Simulation summary

PBEsol on HSE06 bands + SOC predicts that AlBP2 (#160) has a direction-averaged μ_e at 300 K of 537.8 cm²/(V s) and an in-plane (basal) electron mobility at 300 K of 475.4 cm²/(V s). PBEsol on HSE06 bands + SOC gives Y2SSe2 (Immm) (-1.5% biaxial strain in the (100) plane) a direction-averaged μ_e at 300 K of 61.81 cm²/(V s), a 300 K electron mobility averaged within the strain plane of 46.12 cm²/(V s), an electron mobility μ_e normal to the strain plane at 300 K of 93.18 cm²/(V s), a 300 K hole mobility μ_p, avg. over crystal directions of 65.25 cm²/(V s), an average hole mobility in the strained plane at 300 K of 51.03 cm²/(V s) and a hole mobility μ_⊥ at 300 K (perpendicular to the strain plane) of 93.69 cm²/(V s). PBEsol on HSE06 bands + SOC gives GaS (#166) (+1.12% shear strain between [1-100] and [0001]) a direction-averaged μ_e at 300 K of 77.67 cm²/(V s) and a 300 K hole mobility μ_p, avg. over crystal directions of 68.51 cm²/(V s). In experiments on unstrained GaS (P63/mmc), the electron mobility is 12 cm²/(V s) (Hall mobility) and the hole mobility is 80 cm²/(V s). PBEsol on HSE06 bands + SOC predicts that ordered In0.5Ga0.5N (#160) (at 8 GPa) has a direction-averaged μ_e at 300 K of 2463 cm²/(V s), an in-plane (basal) electron mobility at 300 K of 2331 cm²/(V s), an electron mobility parallel to c at 300 K of 2729 cm²/(V s), a 300 K hole mobility μ_p, avg. over crystal directions of 92.85 cm²/(V s), a 300 K ab-plane hole mobility μ_h of 120.1 cm²/(V s) and a hole mobility along the c axis at 300 K of 38.35 cm²/(V s). PBEsol on HSE06 bands + SOC gives ZnO (#136) (+2.4% uniaxial strain along [001]) a direction-averaged μ_e at 300 K of 360.8 cm²/(V s), an electron mobility along the stress direction at 300 K of 415.7 cm²/(V s) and an electron mobility μ_e at 300 K averaged over directions normal to the stress axis of 333.4 cm²/(V s). Experimentally, unstrained ZnO (adamantine, P63mc) has an electron mobility of 200 cm²/(V s) (300 K, Hall mobility). PBEsol on HSE06 bands + SOC gives Sc3AlN4 (Cmmm) (-1% biaxial strain in the (001) plane) a direction-averaged μ_e at 300 K of 850.9 cm²/(V s), a 300 K electron mobility averaged within the strain plane of 736.5 cm²/(V s), an electron mobility μ_e normal to the strain plane at 300 K of 1080 cm²/(V s), a 300 K hole mobility μ_p, avg. over crystal directions of 536.8 cm²/(V s), an average hole mobility in the strained plane at 300 K of 575.9 cm²/(V s) and a hole mobility μ_⊥ at 300 K (perpendicular to the strain plane) of 458.6 cm²/(V s). PBEsol on HSE06 bands + SOC gives ordered Mg0.25Zn0.75S (#215) a direction-averaged μ_e at 300 K of 358.1 cm²/(V s), a 300 K electron mobility averaged within the strain plane of 358.1 cm²/(V s), an electron mobility μ_e normal to the strain plane at 300 K of 358.1 cm²/(V s), a 300 K hole mobility μ_p, avg. over crystal directions of 28.69 cm²/(V s), an average hole mobility in the strained plane at 300 K of 28.69 cm²/(V s) and a hole mobility μ_⊥ at 300 K (perpendicular to the strain plane) of 28.69 cm²/(V s). PBEsol on HSE06 bands + SOC gives LiScPtSn (F-43m) (+3% biaxial strain in the (001) plane) a direction-averaged μ_e at 300 K of 26.43 cm²/(V s), a 300 K electron mobility averaged within the strain plane of 34.31 cm²/(V s), an electron mobility μ_e normal to the strain plane at 300 K of 10.66 cm²/(V s), a 300 K hole mobility μ_p, avg. over crystal directions of 155.5 cm²/(V s), an average hole mobility in the strained plane at 300 K of 154.5 cm²/(V s) and a hole mobility μ_⊥ at 300 K (perpendicular to the strain plane) of 157.6 cm²/(V s). PBEsol on HSE06 bands + SOC gives Ga2SSe2 (#44) (+1% biaxial strain in the (001) plane) a direction-averaged μ_e at 300 K of 348.7 cm²/(V s), a 300 K electron mobility averaged within the strain plane of 350.6 cm²/(V s), an electron mobility μ_e normal to the strain plane at 300 K of 345.0 cm²/(V s), a 300 K hole mobility μ_p, avg. over crystal directions of 12.26 cm²/(V s), an average hole mobility in the strained plane at 300 K of 13.62 cm²/(V s) and a hole mobility μ_⊥ at 300 K (perpendicular to the strain plane) of 9.536 cm²/(V s). PBEsol on HSE06 bands + SOC predicts that ordered Ga0.5Al0.5N (#123) (at 3 GPa) has a direction-averaged μ_e at 300 K of 1059 cm²/(V s), an in-plane (basal) electron mobility at 300 K of 969.0 cm²/(V s) and an electron mobility parallel to c at 300 K of 1240 cm²/(V s). When Ga0.5Al0.5N (alloy, P63mc) is measured, the electron mobility is 33.6 cm²/(V s) (film, doped, 1.4e+18 carriers per cm³, 295 K, Hall mobility, van der Pauw Hall effect) and the electron mobility is 74 cm²/(V s) (film, 4.4e+18 carriers per cm³, n-type, Si-In co-doped). PBEsol on HSE06 bands + SOC gives ZnMoN2 (#194) (-0.5% biaxial strain in the (0001) plane) a direction-averaged μ_e at 300 K of 101.8 cm²/(V s), a 300 K electron mobility averaged within the strain plane of 90.00 cm²/(V s), an electron mobility μ_e normal to the strain plane at 300 K of 125.3 cm²/(V s), a 300 K hole mobility μ_p, avg. over crystal directions of 67.68 cm²/(V s), an average hole mobility in the strained plane at 300 K of 66.74 cm²/(V s) and a hole mobility μ_⊥ at 300 K (perpendicular to the strain plane) of 69.57 cm²/(V s). PBEsol on HSE06 bands + SOC gives AgAlS2 (#166) a direction-averaged μ_e at 300 K of 214.0 cm²/(V s), an in-plane (basal) electron mobility at 300 K of 212.9 cm²/(V s), an electron mobility parallel to c at 300 K of 216.2 cm²/(V s), a 300 K hole mobility μ_p, avg. over crystal directions of 34.57 cm²/(V s), a 300 K ab-plane hole mobility μ_h of 40.03 cm²/(V s) and a hole mobility along the c axis at 300 K of 23.65 cm²/(V s).